Calculated properties

[PBE] KErCoS3 in Cmcm: lattice constant a = 3.901 Å, lattice constant b = 14.32 Å, lattice constant c = 10.37 Å
[PBEsol] WPt2S6, sheet: lattice constant a = 5.790 Å, mean distance to the nearest neighbour = 2.383 Å, height between the outermost atoms = 2.951 Å
[PBEsol] ordered CaZr₀.₅Ti₀.₅O₃ in P4/mmm: lattice constant a = 5.603 Å, lattice constant c = 3.994 Å, density = 4.175 g/cm³, mean distance to the nearest neighbour = 2.120 Å, shortest distance from Ti to another atom = 1.922 Å
[PBE] ErCoPb in P63mc: lattice constant a = 9.094 Å, lattice constant c = 6.949 Å
[LDA] Nb2CrN3 in P-6m2, at 4 GPa (remark: doubtful): lattice constant a = 2.845 Å, lattice constant c = 8.164 Å, density = 8.119 g/cm³, mean distance to the nearest neighbour = 2.114 Å, mean distance from the Cr site to its 6 nearest neighbours = 2.058 Å
[r²SCAN] ordered In₀.₅Ga₀.₂₅Al₀.₂₅Sb in Pmm2, uniaxial strain ε = -1.5% along [010]: lattice constant a = 4.494 Å, lattice constant b = 8.849 Å, lattice constant c = 6.406 Å, density = 5.301 g/cm³, mean distance to the nearest neighbour = 2.710 Å, shortest distance from Al to its first shell of neighbours = 2.686 Å
[PBEsol] CuSbS₂ in Pnma: lattice constant a = 6.011 Å, lattice constant b = 3.765 Å, lattice constant c = 14.14 Å, density = 5.177 g/cm³, mean distance to the nearest neighbour = 2.321 Å, shortest distance from S to its first shell of neighbours = 2.258 Å; vs lab value: a = 6.018, b = 3.796, c = 14.495 Å (diffraction, on the paper's own axes), density = 5.01 g/cm³ (chalcostibite, calculated from X-ray cell)
[PBE] diamond cubic Si in Fd-3m: lattice constant a = 5.470 Å, density = 2.279 g/cm³, mean distance to the nearest neighbour = 2.369 Å; vs lab value: a = 5.43 Å (diamond, 300 K), density = 2.3 g/cm³ (298 K, rounded value)
[PBEsol] RuTiO₄ in Pmn2₁, uniaxial strain ε = -2.25% along [001]: lattice constant a = 3.019 Å, lattice constant b = 9.199 Å, lattice constant c = 4.461 Å, density = 5.709 g/cm³, mean distance to the nearest neighbour = 1.942 Å, shortest distance from O to its first shell of neighbours = 1.908 Å
[PBEsol] TiMo3 in Pm-3n: lattice constant a = 4.988 Å, density = 8.985 g/cm³, mean distance to the nearest neighbour = 2.568 Å
[PBE] TiMg₂GeO₆ in R3, (0001) in-plane biaxial strain of +0.8%: lattice constant a = 5.103 Å, lattice constant c = 13.85 Å, density = 4.227 g/cm³, mean distance to the nearest neighbour = 1.925 Å, shortest distance from Ge to its first shell of neighbours = 1.875 Å, longest distance from Ge to its first shell of neighbours = 2.026 Å
[PBE] Co₆MoTi in P6̄m2: lattice constant a = 5.082 Å, lattice constant c = 4.086 Å, density = 9.037 g/cm³, mean distance to the nearest neighbour = 2.469 Å
[PBEsol] TaMo in R-3m, at 6 GPa: lattice constant a = 3.036 Å, lattice constant c = 12.36 Å, density = 13.98 g/cm³, mean distance to the nearest neighbour = 2.705 Å, mean distance from the Ta site to its 12 nearest neighbours = 2.871 Å
[PBE+U] NiEr₂SrO₅ in P4/mbm: lattice constant a = 6.405 Å, lattice constant c = 5.695 Å
[PBE+U] BaCu3V4O12 in R-3: lattice constant a = 10.62 Å, lattice constant c = 6.488 Å
[r²SCAN] Cu₂NbZr in Amm2: lattice constant a = 4.018 Å, lattice constant b = 3.065 Å, lattice constant c = 10.46 Å, density = 8.024 g/cm³, mean distance to the nearest neighbour = 2.582 Å
[PBEsol] FeCrB₈ in P2/m, uniaxial strain ε = -3% along [100]: lattice constant a = 4.438 Å, lattice constant b = 2.946 Å, lattice constant c = 5.358 Å, density = 4.606 g/cm³, mean distance to the nearest neighbour = 1.770 Å, shortest distance from Cr to its first shell of neighbours = 2.009 Å
[PBEsol] AlGa₂AsSb₂ in P3m1, (0001) in-plane biaxial strain of +0.5%: lattice constant a = 4.256 Å, lattice constant c = 10.32 Å, density = 4.973 g/cm³, mean distance to the nearest neighbour = 2.559 Å, shortest distance from Sb to its first shell of neighbours = 2.620 Å, longest distance from Sb to its first shell of neighbours = 2.648 Å
[PBE] Sr2ZrTiO6 in I4/m: lattice constant a = 5.683 Å, lattice constant c = 8.152 Å, density = 5.176 g/cm³, mean distance to the nearest neighbour = 2.125 Å, shortest distance from O to its first shell of neighbours = 1.983 Å, longest distance from O to its first shell of neighbours = 2.092 Å
[PBEsol] SnNiAg₂ in Fm3̄m, at a pressure of 3 GPa: lattice constant a = 6.340 Å, density = 10.25 g/cm³, mean distance to the nearest neighbour = 2.745 Å, shortest distance from Ag to its first shell of neighbours = 2.745 Å, longest distance from Ag to its first shell of neighbours = 2.745 Å, change in volume = -2.351 %
[PBE] rutile TiO₂ in P4₂/mnm: lattice constant a = 4.643 Å, lattice constant c = 2.964 Å, density = 4.151 g/cm³, mean distance to the nearest neighbour = 1.958 Å, shortest distance from O to its first shell of neighbours = 1.958 Å, longest distance from O to its first shell of neighbours = 2.004 Å; vs lab value: a = 4.58 Å (rutile), density = 4.24 g/cm³ (rutile)
[PBEsol] FeB in Pnma: lattice constant a = 5.317 Å, lattice constant b = 2.940 Å, lattice constant c = 3.958 Å, density = 7.157 g/cm³, mean distance to the nearest neighbour = 1.955 Å, shortest distance from Fe to its first shell of neighbours = 2.117 Å; vs lab value: a = 5.51, b = 2.95, c = 4.06 Å (powder, room-temperature XRD, on the paper's own axes), density = 6.75 g/cm³
[PBE+D3(BJ)] AlB5N6 in P-6m2: lattice constant a = 2.641 Å, lattice constant c = 20.30 Å, density = 2.236 g/cm³, mean distance to the nearest neighbour = 1.525 Å
[PBEsol] ordered Ni₂Hf₀.₅Zr₀.₅Si₂ in Cmmm, uniaxial strain ε = -0.5% along [010]: lattice constant a = 5.276 Å, lattice constant b = 9.565 Å, lattice constant c = 5.274 Å, density = 7.696 g/cm³, mean distance to the nearest neighbour = 2.367 Å, shortest distance from Zr to its first shell of neighbours = 2.876 Å